Computed values

## CrMgF<sub>6</sub>(11-20) in P312, 7.2-Å-thick slab
PBEsol results
surface energy per unit area: 0.87 J m-2

## PrSF(100) in P4/nmm, 3.9-Å-thick slab
HSEsol results
largest on-site spin moment: 1.925 Bohr magnetons

## CuSrAsF in P4/nmm
PET-MAD-S 1.6 (machine-learned potential) results
E<sub>f</sub>: -1.97 eV atom⁻¹

## anatase (titania), (110) slab, 6.7-Å-thick slab
r2SCAN results
calculated minimum direct band gap: 2.594 eV
experiment: bulk TiO2 (anatase, I41/amd): smallest direct gap = 3.98 eV (experiment quoted from earlier work)

## V3Mo3Sb2 in R32, W substituting for Mo, 1 in 12
PBEsol results
DOS within ~0.4 eV of E<sub>F</sub>: 0.622 states/eV per atom

## Sc6ZrS8 in Fm-3m, neutral S interstitial, 30-atom cell
MS0 results
DOS within ~0.4 eV of E<sub>F</sub>: 0.414 states/eV per atom

## Al<sub>4</sub>Ni<sub>2</sub>ScCa in Amm2, substitutional Cd on the Ca site, 1 in every 4 substituted
LDA results
DOS within ~0.4 eV of E<sub>F</sub>: 0.484 states/eV per atom

## RaThN2 in P63/mmc, neutral Th vacancy, 32-atom cell
r2SCAN results
net spin magnetic moment per cell: 4 Bohr magnetons
largest on-site spin moment: 0.537 Bohr magnetons

## ReFe<sub>9</sub>Ge<sub>8</sub> in Cm, mid pair
PBEsol results
DOS within ~0.4 eV of E<sub>F</sub>: 0.831 states/eV per atom
spin polarisation in the vicinity of the Fermi level: -43.48 %
net spin magnetic moment per cell: 21.74 Bohr magnetons
largest on-site spin moment: 1.537 Bohr magnetons
pair association energy (negative favors association): -0.380 eV

## LaSc2Ga2 in I4/mmm, neutral Ga-on-La antisite, 25-atom cell, from the pure elements
r2SCAN+rVV10+SOC results
remark: doubtful: it includes the strain energy of another functional's geometry
E<sub>f</sub>: 3.64 eV

## nickel(II) sulfate in Cmcm
PBEsol+DMFT results
remark: not the ground state
max. long-lived d moment (PM state): 1.885 Bohr magnetons
maximum instantaneous local moment of a d shell: 1.916 Bohr magnetons

## Ga<sub>2</sub>MoTa<sub>3</sub>C<sub>2</sub>(11-20) in P3m1, 7.7-Å-thick slab
r2SCAN results
surface energy per unit area: 2.64 J m-2

## Ba3YSb3 in C2/c, Hf substituting for Y, 1 in 4
mBEEF results
calculated widest band gap in the vicinity of the Fermi level: 0.531 eV
calculated HOMO-LUMO energy gap ΔE<sub>HL</sub>: 0.000 eV

## CoMnTiGe(110) in F-43m, 6.1-Å-thick slab
rev-vdW-DF2 results
electron work function: 4.63 eV

## TiFeSi in P-62m
r2SCAN results
largest on-site spin moment: 1.320 Bohr magnetons

## Ag<sub>2</sub>Pd(001) in Pnma, 4.5-Å-thick slab
HISS results
electron work function: 4.57 eV